DFT results

1. Ni₂VO₇P [#8]: r2SCAN+U mean atomic volume 11.1 Å³/atom
2. GaAu₆Si [#2]: r²SCAN mean atomic volume 18.3 Å³/atom
3. ordered LaGa₀.₁₂₅Al₀.₈₇₅O₃ [#221]: r²SCAN mean atomic volume 11.0 Å³/atom
4. PbLi₂O₂ [#2]: r²SCAN mean atomic volume 13.6 Å³/atom
5. YbCO₃ [#59]: r²SCAN mean atomic volume 10.5 Å³/atom
6. Ga₂CoSe₄ [#164]: r2SCAN+rVV10 mean atomic volume 22.1 Å³/atom
7. Co₂ScSi₄ [#62]: r²SCAN mean atomic volume 12.9 Å³/atom
8. FeCoSbO₆ [#163]: r2SCAN+U mean atomic volume 10.2 Å³/atom
9. cupric selenite (CuSeO₃) [#11]: r2SCAN+rVV10 mean atomic volume 13.7 Å³/atom [observed: CuSeO3 (P-1): volume = 13.20 Å³/atom (diffraction)]
10. ordered Rb₀.₅K₀.₅InCl₄ [#82]: r2SCAN+rVV10 mean atomic volume 30.1 Å³/atom
11. zinc metagermanate (ZnGeO₃) [#15]: r²SCAN mean atomic volume 11.2 Å³/atom
12. SrBaSiO₄ [#19]: r²SCAN mean atomic volume 14.8 Å³/atom
13. Rb₂F₃ [#36]: r²SCAN mean atomic volume 19.9 Å³/atom
14. ZnY₈ [#139]: r²SCAN mean atomic volume 31.0 Å³/atom
15. GaNbTaB [#164]: r²SCAN mean atomic volume 15.0 Å³/atom
16. Pt₃Pd₃Y₂ [#47]: r²SCAN mean atomic volume 17.2 Å³/atom
17. Al₅AgLa₆ [#65]: r²SCAN mean atomic volume 28.0 Å³/atom
18. LaGd3S6 [P21/m]: r²SCAN mean atomic volume 24.7 Å³/atom
19. Zr3Co8Al [R3m]: r²SCAN mean atomic volume 13.5 Å³/atom
20. C₁₈H₂₄N₁₀O₁₂Zn [#2]: r2SCAN+rVV10 mean atomic volume 8.9 Å³/atom
21. Sn₄Pt₂Ca₃ [#12]: r²SCAN mean atomic volume 25.1 Å³/atom
22. NbNi9Sn2 [P4/mmm]: r²SCAN mean atomic volume 12.4 Å³/atom
23. VYF₆ [#225]: r2SCAN+U mean atomic volume 17.4 Å³/atom
24. Ag₅Mg₄ [#193]: r²SCAN mean atomic volume 18.1 Å³/atom